## CdPdCa (Pnma, #62)
r2SCAN meta-GGA results
crystallographic density Dx: 6.42 g/cm^3
energy above the lowest-energy combination of other phases: -13 meV/atom
E_coh per atom: 3.05 eV atom⁻¹
D(EF): 0.40 per eV per atom

## orthorhombic perovskite sodium antimonate, temperature: 300
Boltzmann equation in PET-MAD, on a structure that the potential relaxed and DFT didn't results
mean lattice thermal conductivity κL at 300 K (BTE, machine learning potential): 8.26 W/mK
lattice thermal conductivity along the most conductive direction at 300 K from the Boltzmann transport equation with a machine-learned potential: 8.87 W/mK
lowest directional lattice thermal conductivity at 300 K from the Boltzmann transport equation with a machine-learning interatomic potential: 7.73 W/mK
ratio of maximum to minimum directional lattice thermal conductivity at 300 K from the Boltzmann transport equation with a machine learning interatomic potential: 1.15
average lattice thermal conductivity without isotope scattering at 300 K from the Boltzmann transport equation with a machine-learned interatomic potential: 8.28 W/mK
phonon ⟨Γ/ω⟩ at 300 K (MLIP, BTE): 1.5 %

## stannite-type HgCu2GeS4
r2SCAN meta-GGA results
volume per atom: 19.9 Å3/atom
measured: volume 19.84 Å³/atom (diffraction)

## Mo3BaTe3 (P63/m, #176), compare: mixture
DFT (PBEsol) results
V_PBEsol: 25.07 Å3/atom
PBEsol formation energy: -0.615 eV atom⁻¹

## In3Cd (R-3m, #166)
r2SCAN meta-GGA results
volume per atom: 25.8 Å3/atom

## Ta2CaLi2O7 (I4/mmm, #139)
a calculation of effective masses (r²SCAN on HSE06's structure, without spin-orbit coupling) results
remark: or more
heaviest principal electron mass: 50 m_e

## NaKTeO3 (R3c, #161)
r²SCAN+rVV10 results
crystallographic density Dx: 3.91 g/cm^3
energy above the lowest-energy combination of other phases: 49 meV/atom
E_coh per atom: 3.81 eV atom⁻¹

## CdAuP (F-43m, #216)
a learned potential, harmonic, on a structure that the potential relaxed and DFT didn't results
wavenumber of the lowest-lying q = 0 optical phonon computed with an ML potential (negative for an unstable mode): -105 cm^-1
highest Γ-point phonon frequency without LO-TO splitting (machine-learning potential): 134 cm^-1
lowest cell-doubling zone-boundary phonon frequency (MLIP, imaginary modes shown as negative): -28 cm^-1
frequency of the most unstable phonon mode with a machine-learned interatomic potential (negative, or 0 if all modes are stable): -105 cm^-1
highest phonon frequency from a machine-learned interatomic potential: 274 cm^-1

## La2TeF4 (R-3m, #166)
r²SCAN, of the electrons alone, at long wavelengths results
real part of the refractive index: 2.157
birefringence Δn: 0.135

## In2MgF4 (I4/mmm, #139)
HSE06 hybrid DFT results
theoretical direct gap Eg^dir: 3.43 eV

## Ca4NF5 (Immm)
HSE06 hybrid DFT results
theoretical band gap: 3.60 eV

## P4O7S (Cm, #8)
r²SCAN+rVV10 results
magnetic moment: 0.00 μ_B/atom

## CdPt2Ca2 (Immm, #71)
DFT (PBEsol) results
intrinsic (phonon-limited) resistivity along the easy transport direction at 300 K: 8.61 μΩ-cm
electrical resistivity anisotropy ratio (max/min): 1.59
Ziman resistivity ρe-ph at T = 77 K: 2.11 μΩ-cm
temperature coefficient of the phonon-limited resistivity at 300 K: 0.35 % per K
Drude scattering time τ at 300 K: 18.3 fs
plasma frequency (PBEsol): 5.00 eV

## ZnFe3N (R-3m, #166)
r2SCAN meta-GGA results
crystallographic density Dx: 7.38 g/cm^3
energy above the lowest-energy combination of other phases: 14 meV/atom
E_coh per atom: 4.11 eV atom⁻¹
D(EF): 0.59 per eV per atom

## ordered Sr0.5Ca0.5PdH2 (Pmma, #51)
r2SCAN meta-GGA results
theoretical band gap: 0.00 eV

## cubic calcium hexafluorozirconate
HSE06 hybrid DFT results
theoretical band gap: 9.26 eV